Calculated properties

When ZnO (P63mc) is measured, the band gap is 3.4 eV. Calculations on wurtzite zinc(II) oxide with HSE06@PBE yield a calculated band gap of 2.56 eV.

With PBE+D3(BJ), we obtain for ZrCl4 (P2/c) (-2% uniaxial strain along [100]) a calculated band gap of 3.62 eV.

Calculations on a freestanding sheet of F8 Ge1 Sn1 (on the lattice of TiSnF8) with DFT-PBE (remark: doubtful) yield a calculated band gap of 3.95 eV.

When unstrained CdAl2S4 (tetragonal, I-4) is measured, the band gap is 4.2 eV (approximate). With SCAN, we obtain for thiogallate-type cadmium aluminum sulfide (+2.4% biaxial strain in the (110) plane) a calculated band gap of 3.09 eV.

When CuCl (F-43m) is measured, the band gap is 3.39 eV (2 K). With PBE+D3, we obtain for wurtzite CuCl (P63mc) a calculated band gap of 0.62 eV.

With LAK, we obtain for Al5 Co1 W2 (No. 123) (+1% uniaxial strain along [100]) a calculated band gap of 0.00 eV.

As measured, unstrained TiO2 (anatase, I41/amd) has a band gap of 3.21 eV. With DFT-PBEsol, we obtain for anatase TiO2 (I41/amd) (-2% biaxial strain in the (110) plane) a calculated band gap of 1.99 eV.

Experiment gives unstrained GaN (zincblende, F-43m) a band gap of 3.23 eV (direct, modulated photoreflectance). With GW (G₀W₀@PBEsol), we obtain for zinc-blende gallium(III) nitride (+3% biaxial strain in the (110) plane, other dimensions held) a calculated band gap of 2.26 eV.

With DFT (r2SCAN), we obtain for Pb3Ge (C2/m) a calculated band gap of 0.00 eV.

With DFT-PBEsol, we obtain for H3 Na1 Nb1 O1 (No. 2) a calculated band gap of 0.00 eV.

Measurements on C (Fd-3m) find a band gap of 5.3 eV (diamond, 0 K). Calculations on C (Fd-3m) with PBE0 yield a calculated band gap of 6.08 eV.

With PBE0, we obtain for Al3 Ga1 P2 Sb2 (No. 115) a calculated band gap of 2.20 eV.